Simulation summary

With PBE+D3(BJ), we obtain for α-platinum dioxide (P3̄m1) (+3.6% equibiaxial strain in (0001)) a cell volume per atom of 12.2 Å^3/atom.
Calculations on ScBN₂ (Pmmn) with GGA-PBE yield a cell volume per atom of 9.8 Å^3/atom.
Calculations on InGa2AlP4 (P-4m2) with GFN1-xTB (tight binding) yield a cell volume per atom of 22.9 Å^3/atom.
Calculations on CrFeGe (P6̄2m) with PET-OMat-S (machine-learned potential) (remark: doubtful: it relaxed to a cell whose proportions differ from the given one's by over 8%) yield a cell volume per atom of 13.1 Å^3/atom.
With PET-MAD-S 1.6 (machine-learned potential), we obtain for CdMgS₂ (P3m1) a cell volume per atom of 24.0 Å^3/atom.
Calculations on MnCoSn₂ (P2/m) with MACE-MPA-0 (machine-learned potential) yield a cell volume per atom of 18.1 Å^3/atom.
With CHGNet 0.3.0 (machine-learned potential), we obtain for CdZnO₂ (Cm) (-0.75% equibiaxial strain in (001)) a cell volume per atom of 14.5 Å^3/atom.
With rev-vdW-DF2, we obtain for Cd₇S₂Se₅ (R3m) a cell volume per atom of 28.5 Å^3/atom.
Calculations on spinel MgRh₂O₄ with CHGNet 0.3.0 (machine-learned potential) yield a cell volume per atom of 11.6 Å^3/atom. In experiments on it, the volume is 11.08 Å³/atom (diffraction).
With CHGNet 0.3.0 (machine-learned potential), we obtain for MgCu₃O₄ (P4̄3m) (P = 16 GPa) a cell volume per atom of 10.7 Å^3/atom.
With MACE-MPA-0 (machine-learned potential), we obtain for RuCoIr (P3m1) (remark: not the ground state) a cell volume per atom of 13.3 Å^3/atom.
With PET-MAD-S 1.6 (machine-learned potential), we obtain for NaBiSeTe (R3m) a cell volume per atom of 30.0 Å^3/atom.
With PBE+D3(BJ), we obtain for MoVS3Te (P3m1) a cell volume per atom of 18.3 Å^3/atom.
With GGA-PBE, we obtain for sodium carbide (NaC) (I4₁/acd) a cell volume per atom of 18.0 Å^3/atom. In the lab, it shows a volume of 18.29 Å³/atom (diffraction).
With PET-OMat-S (machine-learned potential), we obtain for Co₄NiSi₁₀ (C2/m) (uniaxial strain ε = -1.2% along [010]) a cell volume per atom of 12.8 Å^3/atom.
With GGA-PBE, we obtain for Mg₁₃Ni₁₂Al₄ (I4̄3m) a cell volume per atom of 15.0 Å^3/atom.
With PW91, we obtain for NiAgAl₂ (R3m) (+3% equibiaxial strain in (0001)) a cell volume per atom of 15.6 Å^3/atom.
Calculations on Ti₂SiGeN₄O₂ (P1) with MACE-MPA-0 (machine-learned potential) yield a cell volume per atom of 15.2 Å^3/atom.
With PET-OMAD-S (machine-learned potential), we obtain for Hg2Bi (P6/mmm) (remark: doubtful: it relaxed to a cell whose proportions differ from the given one's by over 8%) a cell volume per atom of 25.2 Å^3/atom.
With GGA-PBEsol, we obtain for AuAg2Sn3 (Fmm2) a cell volume per atom of 21.2 Å^3/atom.
With GGA-PBEsol, we obtain for 2H-SiGe (+2% equibiaxial strain in (0001)) a cell volume per atom of 21.9 Å^3/atom.
Calculations on IrPt₃Si₄ (Pm) (-0.75% equibiaxial strain in (001)) with GGA-PBE yield a cell volume per atom of 15.0 Å^3/atom.
Calculations on T′-La438 (-1% equibiaxial strain in (001)) with CHGNet 0.3.0 (machine-learned potential) yield a cell volume per atom of 13.7 Å^3/atom. In the lab, unstrained La4Ni3O8 (I4/mmm) shows a volume of 13.72 Å³/atom (diffraction).
With r²SCAN, we obtain for Bi7Sb (R3m) (+2% uniaxial strain along [0001]) a cell volume per atom of 36.5 Å^3/atom.
With revPBE, we obtain for CsCuF₂ (R3̄m) a cell volume per atom of 18.7 Å^3/atom.
With GFN1-xTB (tight binding), we obtain for Al₂PAs (Cm) (-0.8% equibiaxial strain in (001)) a cell volume per atom of 21.2 Å^3/atom.
With MACE-MPA-0 (machine-learned potential), we obtain for Na₃SbAs₂Cl₂ (Fmm2) (P = 6 GPa) a cell volume per atom of 21.3 Å^3/atom.
Calculations on LiNa₂CuSe₂ (P6̄m2) (+1% equibiaxial strain in (0001)) with SevenNet-l3i5 (machine-learned potential) yield a cell volume per atom of 20.4 Å^3/atom.
Calculations on Mg₂ZnSe₂S (Cmc2₁) with PET-OMAD-S (machine-learned potential) yield a cell volume per atom of 23.6 Å^3/atom.
With GGA-PBEsol, we obtain for SrIn₂Ag (P4/mmm) (uniaxial strain ε = +1.5% along [100]) a cell volume per atom of 24.8 Å^3/atom.
With r²SCAN, we obtain for Ca₂SrP₂O₈ (R3̄m) (uniaxial strain ε = +3.6% along [0001]) a cell volume per atom of 12.0 Å^3/atom.
With GGA-PBE, we obtain for Pb₂ZrGeO₆ (Amm2) (-2.4% equibiaxial strain in (100)) a cell volume per atom of 13.8 Å^3/atom.